DFT results

* CdSeTeZn (R3m), point defect Zn_{Te}⁰, 28-atom supercell, elemental reference states: PBE formation energy 3.5 eV
* Ga3Zr (I4/mmm): SevenNet-l3i5 (machine-learned potential) V/N 18 Å3/atom; vs lab value: volume 17.21 Å³/atom (diffraction)
* Cu2MnSn(1 0 0) surface (Ama2), 8.5 Å slab: PBEsol (remark: not the ground state) surface energy per unit area 1.2 J/m2
* Ge2SbV(11-20) surface (R3m), 5.4 Å slab: PBE density of electronic states g(E) within roughly 0.2 eV on either side of the Fermi level 0.496 states/eV per atom
* AuBe5-type Cu5Zr, point defect N_{i}⁰, supercell of 24 atoms, under zirconium-rich conditions: PBE (remark: doubtful: it includes the strain energy of another functional's geometry) formation energy 0.9 eV
* NbO5Ta (Pmm2), point defect v_{Nb}⁰, 28 atoms/cell: PBEsol (remark: doubtful: the moment doesn't fit the electron count, so bands are partly filled on this k-mesh) total spin moment per cell 2.371 Bohr magnetons, largest local magnetic moment (spin contribution) 1.029 Bohr magnetons
* SnSi2O6 (C2/c), neutral Si vacancy, 36-atom cell: PBEsol (remark: doubtful: the moment doesn't fit the electron count, so bands are partly filled on this k-mesh) total spin moment per cell 2.786 Bohr magnetons, largest local magnetic moment (spin contribution) 0.985 Bohr magnetons
* C2LiMo(11-20) surface (R-3m), 7.7 Å slab: PBEsol surface energy per unit area 0.8 J/m2
* GeMg2O8Sn5 (Pm): PBEsol calculated E_gap 0.6 eV
* MoN2Ti (P-6m2): PET-OMAD-S (machine-learned potential) (remark: without LO-TO splitting) maximum zone-center phonon frequency (no LO-TO splitting) 605 cm-1
* AlTaO4 (Pbcn), (010) surface, 11.3 Å film: PBEsol electron affinity χ 3.7 eV
* O4SnZn2(0 1 0) surface (Pbam), 9.7 Å slab: r2SCAN electron affinity χ 4.3 eV; vs lab value: O4SnZn2 (Fd-3m): electron affinity 4.33 eV
* C5GeSn6 (P3m1), point defect Ga_{Sn} (site 3 of 6), 5.56% Ga-doped: rVV10 density of electronic states g(E) within roughly 0.4 eV on either side of the Fermi level 0.100 states/eV per atom
* trigonal Mg3Sb2, point defect v_{Mg}⁰ (7-fold site), Mg-rich chemical potentials, 45 atoms per supercell, biaxial ε∥ = -1.5% in (0001): LAK (remark: doubtful: it includes the strain energy of another functional's geometry) formation energy 1.5 eV
* Ge(0 0 1) surface (P43212), 9.0-Å-thick slab passivated with hydrogen: PBE E_vac − E_VBM 5.1 eV
* Cl3Cr (P3212): LDA largest local magnetic moment (spin contribution) 2.633 Bohr magnetons; vs lab value: ordered moment 2.82 μB (for Cr, 4.2 K)
* Hf2Si2SeS (P4mm): PBEsol (remark: doubtful) elastic modulus C44 98.96 GPa, isotropic Poisson ratio (VRH) 0.224, longitudinal sound velocity vl (polycrystalline) 5.362 km s⁻¹, transverse wave speed cT in a polycrystalline solid 3.200 km s⁻¹, elastic-constant Debye temperature TD 410.5 K
* AlGa2InSb4 (Pmm2), point defect Ge_{Sb} (next to 2 Ga and 2 In), 1 in every 16 substituted: SevenNet-l3i5 (machine-learned potential) substitution energy 0.2 eV
* ordered In0.5Al0.5Sb (P3m1), point defect Si_{Al}, 1-in-9 doping, with -1.2% equibiaxial strain parallel to (0001): PBE+D3(BJ) (remark: doubtful: it includes the strain energy of another functional's geometry) substitution energy 1.3 eV
* ordered Hf0.5Zr0.5S2 (C2/m), sheet, thickness of 2 layers: r²SCAN+rVV10 electron affinity χ 5.3 eV
* InO3Sc(11-20) surface (R3c), 5.5 Å slab: PBE mean NN distance 2.043 Å, film thickness t from the outermost nuclear positions 4.585 Å, minimum nearest-neighbour distance 1.917 Å
* C2Hf5N6Zr3 (Pm): revTPSS density of electronic states g(E) within roughly 0.4 eV on either side of the Fermi level 0.269 states/eV per atom
* NiO (I4/mmm), point defect Sb_{Ni}, 1 in every 16 substituted: rev-vdW-DF2 (remark: not the ground state) density of electronic states g(E) within roughly 0.4 eV on either side of the Fermi level 0.664 states/eV per atom, spin polarization P close to the Fermi level -38.01 %, total spin moment per cell 25.04 Bohr magnetons, largest local magnetic moment (spin contribution) 1.390 Bohr magnetons
* CNNb2 (Pm), point defect P_{C} (site 1 of 3), 1 in every 6 substituted: PBEsol density of electronic states g(E) within roughly 0.4 eV on either side of the Fermi level 0.404 states/eV per atom